First-principles data

Experimentally, LiTaO3 (R3c) has a volume of 10.57 Å³/atom (293 K, diffraction). According to MACE-MPA-0 (machine-learned potential), paraelectric lithium tantalate has a volume per atom of 11.0 Å^3/atom.
At the PET-MAD-S 1.6+D3(BJ) (machine-learned potential) level, the (110) surface of zinc-blende GaSb in F-43m (13.2 Å film) shows a surface energy of 0.70 J m-2.
At the DFT-HSE06 level, F substituting for O (site 2 of 3) in Pb2ZrTiO6 in I4mm (1 in 18) (remark: doubtful) shows a total spin magnetic moment of the cell of 0.250 μ_B and a largest local spin magnetic moment μ_spin of 0.213 μ_B.
At the DFT-r2SCAN level, calcium replacing lanthanum (site 1 of 3) in La3Cs3Si2I4 in No. 9 (1 of 6 replaced) shows a total spin magnetic moment of the cell of 1 μ_B and a largest local spin magnetic moment μ_spin of 0.182 μ_B.
According to PET-OMat-S (machine-learned potential), a RuCoNa2O4(010) slab in No. 12 (6.1 Å slab) has a surface energy of 1.13 J m-2.
At the DFT-PBEsol level, a L12 Ni3Pt(111) slab (10.6 Å slab) shows a spin polarisation in the vicinity of the Fermi level of -71.42 % and a largest local spin magnetic moment μ_spin of 0.799 μ_B.
As measured, ZnS (phase not stated) has an ionisation energy of 7.5 eV. At the DFT-PBE level, a wurtzite zinc sulphide(11-20) slab (3.8 Å slab) shows an ionization potential (IP) of 6.31 eV.
At the DFT-PBE level, an A7 antimony(0001) slab (18.4 Å slab) shows a density of states within about 0.2 eV of the Fermi energy of 0.113 states/eV per atom.